DFT results

KScZr2O6 (potassium scandium zirconium oxide) in P4/mmm was studied in MACE-MPA-0 (machine-learned potential), where its average volume per atom equals 14.1 Å³/atom.

Within MACE-MPA-0 (machine-learned potential), Ga5Al5C6As2 in P3m1 is found to have an average volume per atom of 14.1 Å³/atom.

ZrWSi2 (zirconium tungsten silicide) in Pmmm was studied in MACE-MPA-0 (machine-learned potential), where its average volume per atom equals 15.9 Å³/atom.

InGaAlAs3 in P3m1 was studied in LDA, where its average volume per atom equals 24.0 Å³/atom.

vacancy-ordered double perovskite Rb2TeCl6 in Fm-3m was studied in PBE, where its average volume per atom equals 32.6 Å³/atom. As measured, it has a volume of 29.77 Å³/atom (diffraction).

Within PET-MAD-S 1.6 (machine-learned potential), ScInN2 in R-3m (+3% uniaxial strain along [0001]) is found to have an average volume per atom of 12.1 Å³/atom.

ThSb2 (thorium antimonide) in P4/nmm was studied in r2SCAN, where its average volume per atom equals 29.8 Å³/atom. Measurements on it find a volume of 28.97 Å³/atom (diffraction).

Within PBEsol, Pb3Zn3S5Se in P3m1 is found to have an average volume per atom of 25.7 Å³/atom.

Ga3AlAs3Bi in Amm2 was studied in PBEsol, where its average volume per atom equals 24.8 Å³/atom.

ordered Ba0.5Sr0.5ZrO3 in Amm2 (uniaxial [001] strain of -0.5%) was studied in SevenNet-l3i5 (machine-learned potential), where its average volume per atom equals 15.1 Å³/atom.

Within PBE+D3(BJ), AlBP2 in P-3m1 (at 1 GPa) is found to have an average volume per atom of 14.1 Å³/atom.

Within PBEsol, NbMoN in P3m1 is found to have an average volume per atom of 12.8 Å³/atom.

Within PET-OMAD-S+D3(BJ) (machine-learned potential), wurtzite CdTe in P63mc is found to have an average volume per atom of 33.0 Å³/atom. In the lab, CdTe (F-43m) shows a volume of 34.01 Å³/atom (diffraction).

V2FeO3F3 in P2_1 was studied in PBE+U, where its average volume per atom equals 11.7 Å³/atom.

A15 Cr3Ge (uniaxial [110] strain of -3%) was studied in PBEsol, where its average volume per atom equals 11.4 Å³/atom.

gamma-CsPbBr3 was studied in PET-OMat-S (machine-learned potential), where its average volume per atom equals 41.9 Å³/atom. Experiment gives CsPbBr3 (Pnma) a volume of 39.66 Å³/atom (293 K, diffraction).